| Formula | Symmetry | System | Functional | Remark | Average volume per atom [Å^3/atom] | lab value |
|---|---|---|---|---|---|---|
| rhombohedral NaAsF4 | R-3m | - | DFT (PBE) | - | 13 | - |
| ZrTe | P-6m2 | - | DFT-LDA | - | 23 | volume 23.63 Å³/atom (diffraction) |
| orthorhombic Sr2BiNbO6 | Pmm2 | at 8 GPa | DFT (PBEsol) | - | 15 | - |
| trigonal In2AlN3 | P3m1 | - | r2SCAN meta-GGA | - | 14 | - |
| hexagonal Gd3Hf2AuBi3 | P63/mcm | - | PBE+U | - | 26 | - |
| hexagonal Hf3C2 | P63/mmc | - | PET-MAD-S 1.6 (machine-learned potential) | - | 15 | - |
| trigonal In2PSb | P3m1 | at 3 GPa | DFT-LDA | - | 28 | - |
| tetragonal Ba2YCu3O8 | P4/mmm | +0.75% biaxial strain in the (100) plane | PET-OMat-S (machine-learned potential) | - | 13 | - |
| Cr2OSI2 | Pmm2 | at 3 GPa | r2SCAN+rVV10 | - | 22 | - |
| tetragonal Ru4Pt2NiAl7 | P4mm | - | DFT (PBEsol) | - | 13 | - |
| trigonal HfMoSi2C4 | P3m1 | -1% biaxial strain in the (0001) plane | r2SCAN meta-GGA | - | 12 | - |
| Ga3AlN4 | P-43m | - | GFN1-xTB (tight binding) | - | 13 | - |
| hexagonal Ti4CoAlN2 | P-6m2 | +3% uniaxial strain along [0001] | PET-OMAD-S (machine-learned potential) | - | 12 | - |
| trigonal CdZnS2 | P3m1 | P3m1 order with 12% unlike pairs | SevenNet-0 (machine-learned potential) | - | 23 | - |
| cubic manganese disilicide | Fm-3m | - | DFT-LDA | doubtful | 13 | - |
| orthorhombic EuNi4Si2 | Pnma | - | PBE+U | - | 14 | - |
| hexagonal AgCuAl2 | P-6m2 | +2% biaxial strain in the (10-10) plane | r2SCAN+rVV10 | - | 15 | - |
| L12 NbRu3 | - | -0.8% biaxial strain in the (001) plane | DFT (PBEsol) | - | 14 | - |
| trigonal LiBSe2 | P3m1 | -1.5% biaxial strain in the (0001) plane | revPBE+D3(BJ) | - | 17 | - |
| TaNbP2 | Pmm2 | +0.5% uniaxial strain along [100] | PET-OMat-S (machine-learned potential) | - | 16 | - |
| Bi4PO4I | C2/m | - | PBE+D3 | - | 21 | - |
| CaGe2 | I4/mmm | - | DFT (PBE) | - | 22 | - |
| rhombohedral carborundum | R-3m | +0.8% uniaxial strain along [11-20] | SevenNet-l3i5 (machine-learned potential) | - | 11 | unstrained SiC (R3m): volume 10.33 Å³/atom (diffraction) |
| monoclinic CoCdZn2O4 | Pm | - | MACE-MPA-0 (machine-learned potential) | - | 13 | - |
| monoclinic ZrTiI8 | C2 | - | DFT-LDA | - | 35 | - |
| hexagonal HfTiN2 | P-6m2 | - | DFT (PBEsol) | - | 10 | - |
| orthorhombic Hf2S3Te | Ima2 | - | MACE-MPA-0 (machine-learned potential) | - | 25 | - |
| monoclinic In3GaSbAs3 | Pm | -0.75% biaxial strain in the (001) plane | WC | - | 28 | - |
| hexagonal calcium hydride bromide | P63/mmc | - | WC | - | 18 | CaHBr (P4/nmm): volume 19.62 Å³/atom (diffraction) |
| tetragonal titanium(IV) oxide | P42/nmc | at 6 GPa | DFT (PBE) | - | 10 | TiO2 (P42/mnm) at ambient pressure: volume 10.40 Å³/atom (diffraction) |
| rock-salt ZnO | Fm-3m | started as rocksalt | AM05 | - | 10 | ZnO (P63mc): volume 11.80 Å³/atom (diffraction) |
| rhombohedral Ga3Al4As7 | R3m | R3m order with 29% unlike pairs | PET-OMAD-S+D3(BJ) (machine-learned potential) | - | 22 | - |